{"compound": "Al2CoRh", "space_group": "P4/mmm, tetragonal", "method": "MACE-MPA-0 (machine-learned potential)", "Voigt–Reuss–Hill shear modulus [GPa]": 107.3, "VRH Young's modulus [GPa]": 272.5, "second-order elastic constant C11 [GPa]": 353.7, "second-order elastic constant C12 [GPa]": 97.01, "second-order elastic constant C13 [GPa]": 140.7, "second-order elastic constant C33 [GPa]": 311.9}
{"compound": "CdMg2S5Sn2", "space_group": "I4/mmm, tetragonal", "method": "PET-OMat-S (machine-learned potential)", "Voigt–Reuss–Hill shear modulus [GPa]": 24.97, "VRH Young's modulus [GPa]": 64.98, "second-order elastic constant C11 [GPa]": 102.6, "second-order elastic constant C12 [GPa]": 48.90, "second-order elastic constant C13 [GPa]": 25.62, "second-order elastic constant C33 [GPa]": 89.88}
{"compound": "BiLiO7V2", "space_group": "C2, monoclinic", "method": "MACE-MPA-0 (machine-learned potential)", "Voigt–Reuss–Hill shear modulus [GPa]": 18.49, "VRH Young's modulus [GPa]": 47.54, "polycrystalline Poisson's ratio ν (Hill average)": 0.286, "polycrystalline longitudinal sound velocity [km s⁻¹]": 3.747, "transverse acoustic velocity vT in polycrystalline form [km s⁻¹]": 2.052, "θD from elastic constants [K]": 277.6}
{"compound": "Zn4SSe2Te", "space_group": "P3m1", "method": "PET-OMat-S (machine-learned potential)", "Voigt–Reuss–Hill shear modulus [GPa]": 25.42, "VRH Young's modulus [GPa]": 65.81, "second-order elastic constant C11 [GPa]": 89.26, "second-order elastic constant C12 [GPa]": 38.97, "second-order elastic constant C13 [GPa]": 29.04, "second-order elastic constant C33 [GPa]": 108.3}
{"compound": "B1 chromium nitride", "method": "MACE-MPA-0 (machine-learned potential)", "remark": "not the ground state", "Voigt–Reuss–Hill shear modulus [GPa]": 37.53, "VRH Young's modulus [GPa]": 103.7, "second-order elastic constant C11 [GPa]": 319.8, "second-order elastic constant C12 [GPa]": 58.02, "second-order elastic constant C44 [GPa]": 10.39, "polycrystalline Poisson's ratio ν (Hill average)": 0.381, "measured": "Young's modulus 400 GPa (298 K); CrN (Fm-3m): C11 540 GPa (film, X-ray diffraction strain analysis of a polycrystalline coating), Poisson's ratio 0.22 (film)"}
{"compound": "H2NiO2", "space_group": "P3m1", "method": "r2SCAN+rVV10", "remark": "not the ground state", "Voigt–Reuss–Hill shear modulus [GPa]": 10.61, "VRH Young's modulus [GPa]": 30.10, "largest single-site spin moment (m_max) [Bohr magnetons]": 1.657, "total energy with respect to the P-3m1 structure [meV atom⁻¹]": 257.2, "polycrystalline Poisson's ratio ν (Hill average)": 0.419, "measured": "H2NiO2 (beta, brucite type, P-3m1): ordered moment 2 μB (powder, for Ni, neutron diffraction)"}
{"compound": "CoFe7", "space_group": "C2/m, monoclinic", "method": "MACE-MPA-0 (machine-learned potential)", "Voigt–Reuss–Hill shear modulus [GPa]": 99.71, "VRH Young's modulus [GPa]": 258.9, "polycrystalline Poisson's ratio ν (Hill average)": 0.298, "polycrystalline longitudinal sound velocity [km s⁻¹]": 6.629, "transverse acoustic velocity vT in polycrystalline form [km s⁻¹]": 3.555, "θD from elastic constants [K]": 518.6}
{"compound": "Ag2MoO6Re", "space_group": "R-3, rhombohedral", "method": "MACE-MPA-0 (machine-learned potential)", "Voigt–Reuss–Hill shear modulus [GPa]": 59.48, "VRH Young's modulus [GPa]": 157.6, "second-order elastic constant C11 [GPa]": 239.1, "second-order elastic constant C12 [GPa]": 108.7, "second-order elastic constant C13 [GPa]": 113.5, "second-order elastic constant C33 [GPa]": 205.4}
{"compound": "fcc iron", "space_group": "Fm-3m, cubic", "method": "MEAM (force field)", "remark": "not the ground state", "Voigt–Reuss–Hill shear modulus [GPa]": 42.90, "VRH Young's modulus [GPa]": 118.8, "energy relative to hcp [meV atom⁻¹]": 18.61, "polycrystalline Poisson's ratio ν (Hill average)": 0.385, "polycrystalline longitudinal sound velocity [km s⁻¹]": 5.399, "transverse acoustic velocity vT in polycrystalline form [km s⁻¹]": 2.334, "measured": "Young's modulus 120 GPa (austenite (fcc), 1185 K, dynamic technique); Fe (Im-3m): shear modulus 82 GPa (polycrystal, electrolytic), longitudinal speed of sound 5.85 km/s (293 K, isotropic solid), transverse speed of sound 3200 m/s, or 3.2 km/s; Fe (α, bcc, Im-3m): Poisson's ratio 0.28"}
{"compound": "Al2AsP", "space_group": "R3m, rhombohedral", "method": "PBE+D4", "Voigt–Reuss–Hill shear modulus [GPa]": 45.15, "VRH Young's modulus [GPa]": 114.0, "second-order elastic constant C11 [GPa]": 149.0, "second-order elastic constant C12 [GPa]": 50.01, "second-order elastic constant C13 [GPa]": 40.48}
{"compound": "HfNbSi2", "space_group": "Pmc21, orthorhombic", "method": "PET-OMAD-S (machine-learned potential)", "Voigt–Reuss–Hill shear modulus [GPa]": 95.63, "VRH Young's modulus [GPa]": 238.6}
{"compound": "Br6Cs2PbZn", "space_group": "P4/mmm, tetragonal", "method": "PET-OMat-S (machine-learned potential)", "Voigt–Reuss–Hill shear modulus [GPa]": 8.07, "VRH Young's modulus [GPa]": 21.25, "second-order elastic constant C11 [GPa]": 39.04, "second-order elastic constant C12 [GPa]": 8.20, "second-order elastic constant C13 [GPa]": 9.86, "second-order elastic constant C33 [GPa]": 39.92}
{"compound": "cubic sodium niobate", "method": "MACE-MPA-0 (machine-learned potential)", "Voigt–Reuss–Hill shear modulus [GPa]": 93.70, "VRH Young's modulus [GPa]": 238.6, "second-order elastic constant C11 [GPa]": 373.2, "second-order elastic constant C12 [GPa]": 76.14, "second-order elastic constant C44 [GPa]": 68.23, "polycrystalline Poisson's ratio ν (Hill average)": 0.273}
{"compound": "Cd3SeTe2", "space_group": "Imm2, orthorhombic", "system": "lattice fixed to that of Hg3SeTe2", "method": "PET-OMat-S (machine-learned potential)", "Voigt–Reuss–Hill shear modulus [GPa]": 14.14, "VRH Young's modulus [GPa]": 37.17, "polycrystalline Poisson's ratio ν (Hill average)": 0.315, "polycrystalline longitudinal sound velocity [km s⁻¹]": 3.130, "transverse acoustic velocity vT in polycrystalline form [km s⁻¹]": 1.628, "θD from elastic constants [K]": 166.1}
{"compound": "magnesium titanate", "space_group": "Pm-3m, cubic", "method": "SevenNet-l3i5 (machine-learned potential)", "Voigt–Reuss–Hill shear modulus [GPa]": 82.87, "VRH Young's modulus [GPa]": 216.2, "second-order elastic constant C11 [GPa]": 341.2, "second-order elastic constant C12 [GPa]": 106.2, "second-order elastic constant C44 [GPa]": 65.39, "polycrystalline Poisson's ratio ν (Hill average)": 0.305}
{"compound": "Hf2GeSiO8", "space_group": "I-4", "method": "GGA-PBEsol", "Voigt–Reuss–Hill shear modulus [GPa]": 103.7, "VRH Young's modulus [GPa]": 272.7, "second-order elastic constant C11 [GPa]": 442.6, "second-order elastic constant C12 [GPa]": 196.3, "second-order elastic constant C13 [GPa]": 150.3}
{"compound": "r-BN", "space_group": "R3m", "method": "LDA", "Voigt–Reuss–Hill shear modulus [GPa]": 98.67, "VRH Young's modulus [GPa]": 240.8, "second-order elastic constant C11 [GPa]": 927.0, "second-order elastic constant C12 [GPa]": 220.9, "second-order elastic constant C13 [GPa]": 0.84, "measured": "BN (cubic, F-43m): shear modulus 409 GPa (isotropic average); BN (hexagonal, P63/mmc): Young's modulus 33.9 GPa (ceramic, 297 K, hot-pressed, 97% BN, perpendicular to molding pressure)"}
{"compound": "HfN8Si5", "space_group": "Pm, monoclinic", "method": "MACE-MPA-0 (machine-learned potential)", "Voigt–Reuss–Hill shear modulus [GPa]": 75.00, "VRH Young's modulus [GPa]": 200.6, "polycrystalline Poisson's ratio ν (Hill average)": 0.337, "polycrystalline longitudinal sound velocity [km s⁻¹]": 8.291, "transverse acoustic velocity vT in polycrystalline form [km s⁻¹]": 4.110, "θD from elastic constants [K]": 608.2}
{"compound": "C2SiZr", "space_group": "R3m, rhombohedral", "method": "PET-OMAD-S (machine-learned potential)", "Voigt–Reuss–Hill shear modulus [GPa]": 54.99, "VRH Young's modulus [GPa]": 148.0, "second-order elastic constant C11 [GPa]": 271.8, "second-order elastic constant C12 [GPa]": 86.58, "second-order elastic constant C13 [GPa]": 102.1, "second-order elastic constant C33 [GPa]": 322.1}
{"compound": "BaEuSi4", "space_group": "P-3m1", "method": "PET-OMat-S (machine-learned potential)", "Voigt–Reuss–Hill shear modulus [GPa]": 30.39, "VRH Young's modulus [GPa]": 76.93, "second-order elastic constant C11 [GPa]": 102.1, "second-order elastic constant C12 [GPa]": 55.63, "second-order elastic constant C13 [GPa]": 29.03, "second-order elastic constant C33 [GPa]": 75.75}
{"compound": "IrNi7Si4", "space_group": "P-3m1", "method": "PET-OMat-S (machine-learned potential)", "Voigt–Reuss–Hill shear modulus [GPa]": 64.99, "VRH Young's modulus [GPa]": 177.2, "second-order elastic constant C11 [GPa]": 338.8, "second-order elastic constant C12 [GPa]": 221.5, "second-order elastic constant C13 [GPa]": 131.0, "second-order elastic constant C33 [GPa]": 320.6}
{"compound": "BaO6SnTi2", "space_group": "Fm-3m, cubic", "method": "GGA-PBEsol", "Voigt–Reuss–Hill shear modulus [GPa]": 105.0, "VRH Young's modulus [GPa]": 264.8, "second-order elastic constant C11 [GPa]": 314.9, "second-order elastic constant C12 [GPa]": 120.0, "second-order elastic constant C44 [GPa]": 110.3}
{"compound": "Ta5MoC6", "space_group": "P-3m1", "method": "PET-MAD-S 1.6 (machine-learned potential)", "Voigt–Reuss–Hill shear modulus [GPa]": 140.3, "VRH Young's modulus [GPa]": 357.4, "second-order elastic constant C11 [GPa]": 440.6, "second-order elastic constant C12 [GPa]": 149.4, "second-order elastic constant C13 [GPa]": 201.4, "second-order elastic constant C33 [GPa]": 382.1}
{"compound": "rock-salt scandium nitride", "space_group": "Fm-3m, cubic", "method": "r²SCAN", "Voigt–Reuss–Hill shear modulus [GPa]": 169.5, "VRH Young's modulus [GPa]": 402.4, "second-order elastic constant C11 [GPa]": 420.0, "second-order elastic constant C12 [GPa]": 111.3, "second-order elastic constant C44 [GPa]": 180.4}